{"compound": "ordered Mg0.25Cd0.75S0.25Te0.75", "space_group": "R3m", "method": "HSE06", "me* [mₑ]": 0.16}
{"compound": "Y2TeH4", "space_group": "R-3m", "method": "AM05", "hole effective mass (harmonic mean over directions) [mₑ]": 0.103}
{"compound": "BaVF6", "space_group": "R-3m", "method": "r2SCAN-L", "maximum local spin moment [μB]": 0.937}
{"compound": "Al4NP2Sb", "space_group": "P-4m2", "method": "HSE06", "lowest zone-centre optic mode frequency (negative when imaginary) [cm^-1]": 69.92}
{"compound": "ordered K2Si0.5Ge0.5P2", "space_group": "I222", "system": "+2% uniaxial strain along [001], other dimensions held", "method": "r2SCAN", "εs": 9.6}
{"compound": "TiRu3C", "space_group": "Pm-3m", "method": "PBEsol", "volume [Å³ per atom]": 12.6}
{"compound": "YHfPt4Al2", "space_group": "P-6m2", "method": "PBEsol", "elastic stiffness c33 [GPa]": 239.1, "elastic stiffness c44 [GPa]": 58.52, "Poisson's ratio from the Hill-averaged bulk and shear moduli": 0.341, "polycrystalline P-wave velocity [km s⁻¹]": 4.304, "polycrystalline transverse sound velocity [km s⁻¹]": 2.114, "Debye temperature from elastic wave velocities [K]": 272.2}
{"compound": "ScPdAs", "space_group": "F-43m", "method": "RPA@r2SCAN", "formation energy [eV/atom]": -1.11}
{"compound": "CdBeZn2S4", "space_group": "R3m", "method": "LDA", "hole effective mass (harmonic mean over directions) [mₑ]": 0.499}
{"compound": "MoVTe4", "space_group": "P-6m2", "method": "PBEsol+SOC", "net magnetization [μ_B/atom]": 0.15}
{"compound": "SrPbS2", "space_group": "P4/mmm", "method": "MS1", "me* [mₑ]": 0.18}
{"compound": "KMgPCl6", "space_group": "P312", "system": "+1.2% biaxial strain in the (10-10) plane", "method": "PBEsol", "elastic strain energy [meV atom⁻¹]": 0.697, "mean biaxial stress (tension positive) [GPa]": 0.342}
{"compound": "Sc2AlN3", "space_group": "P-3m1", "system": "-1.5% biaxial strain in the (0001) plane, other dimensions held", "method": "HSE06", "computed smallest direct gap [eV]": 2.968}
{"compound": "NbAu", "space_group": "Pmma", "method": "r2SCAN", "crystallographic density Dx [g/cm3]": 13.90, "avg. NN distance rNN [angstrom]": 2.858, "cell length a [angstrom]": 4.692, "b lattice parameter [angstrom]": 2.858, "c lattice constant [angstrom]": 5.163, "mean Au-site bond distance (CN = 12) [angstrom]": 2.903}
{"compound": "Hf2MoC3", "space_group": "P-3m1", "method": "PBEsol", "K0 [GPa]": 285}
{"compound": "L10 AuCu", "space_group": "P4/mmm", "system": "+2% uniaxial strain along [110], other dimensions held", "method": "HSE06", "computed energy gap [eV]": 0.00}
{"compound": "Mn2AuC", "space_group": "C2/m", "method": "LDA", "D(E) averaged from about 0.4 eV below to about 0.4 eV above EF [states/eV per atom]": 0.684, "spin polarization around the Fermi energy [%]": -18.21, "maximum local spin moment [μB]": 2.446}
{"compound": "BaTeSe2", "space_group": "P4mm", "system": "-1% biaxial strain in the (001) plane", "method": "r2SCAN", "volume [Å³ per atom]": 31.3}
{"compound": "calcite (CaCO3)", "system": "+0.75% biaxial strain in the (10-10) plane", "measured": "unstrained CaCO3 (calcite, R-3c): thermal conductivity 3.6 W/(m K) (298 K, average of literature measurements, mostly 20-35 C), thermal conductivity 4.646 W/(m K) (in the basal plane, 298 K), thermal conductivity 5.5 W/(m K) (along c, 273 K)", "method": "PBEsol", "lowest zone-centre optic mode frequency (negative when imaginary) [cm^-1]": 103.0, "orientation-averaged phonon thermal conductivity at 300 K [W/m·K]": 3.101, "lattice thermal conductivity perpendicular to the c axis at 300 K [W/m·K]": 3.105, "κph ∥ c at 300 K [W/m·K]": 3.094, "average lattice thermal conductivity of the isotopically pure crystal at 300 K [W/m·K]": 3.113}
{"compound": "CaZnAl2", "space_group": "R-3m", "method": "HSE06", "K0 [GPa]": 47}
{"compound": "MgCd2ZnS4", "space_group": "Pm", "method": "r2SCAN", "εs": 8.1}
{"compound": "Cs2SeF2Cl4", "space_group": "I4/mmm", "system": "+2.25% uniaxial strain along [110], other dimensions held", "method": "r2SCAN", "lowest zone-centre optic mode frequency (negative when imaginary) [cm^-1]": -29.35, "mean clamped-ion dielectric constant": 2.823, "long-wavelength refractive index n∞ averaged over polarisation directions": 1.680}
{"compound": "YRhIn2", "space_group": "Cmcm", "method": "rev-vdW-DF2", "formation energy [eV/atom]": -0.62}
{"compound": "In3AlN3Sb", "space_group": "R3m", "method": "MACE-MPA-0 (machine-learned potential)", "remark": "without LO-TO splitting", "highest phonon wavenumber at q = 0 (without LO–TO splitting) [cm^-1]": 539}
{"compound": "ZrCuInAl", "space_group": "Pmmm", "method": "WC", "D(E) averaged from about 0.2 eV below to about 0.2 eV above EF [states/eV per atom]": 0.361, "average Fermi velocity [10⁵ m/s]": 5.706}
{"compound": "RbCl", "space_group": "R3m", "measured": "RbCl (Fm-3m): volume 35.60 Å³/atom (diffraction)", "method": "LDA", "volume [Å³ per atom]": 32.3}
{"compound": "In2GaN2As", "space_group": "P3m1", "system": "+3% shear strain between [1-100] and [11-20]", "method": "TASK", "D(E) averaged from about 0.2 eV below to about 0.2 eV above EF [states/eV per atom]": 0.060}
{"compound": "ordered GaP0.8Sb0.2", "space_group": "I-4m2", "method": "PET-OMAD-S (machine-learned potential)", "formation energy [eV/atom]": -0.31}
{"compound": "AlB2As3", "space_group": "P3m1", "method": "PBEsol", "lowest zone-centre optic mode frequency (negative when imaginary) [cm^-1]": 72.87, "orientation-averaged phonon thermal conductivity at 300 K [W/m·K]": 66.93, "lattice thermal conductivity perpendicular to the c axis at 300 K [W/m·K]": 81.22, "κph ∥ c at 300 K [W/m·K]": 38.36, "average lattice thermal conductivity of the isotopically pure crystal at 300 K [W/m·K]": 67.97}
{"compound": "SiSe2", "space_group": "Fdd2", "system": "on the lattice of GeSe2", "measured": "unstrained SiSe2 (phase not stated): band gap 2.4 eV", "method": "r2SCAN", "computed energy gap [eV]": 2.29}
{"compound": "MgZnAl", "space_group": "Imma", "method": "PET-OMAD-S (machine-learned potential)", "arithmetic mean of the Voigt and Reuss shear moduli [GPa]": 22.58, "E_VRH [GPa]": 60.81, "Poisson's ratio from the Hill-averaged bulk and shear moduli": 0.346, "polycrystalline P-wave velocity [km s⁻¹]": 5.049, "polycrystalline transverse sound velocity [km s⁻¹]": 2.449, "Debye temperature from elastic wave velocities [K]": 317.7}
{"compound": "K2AsOF5", "space_group": "I4mm", "method": "PBEsol", "remark": "doubtful", "hole effective mass (harmonic mean over directions) [mₑ]": 3.875}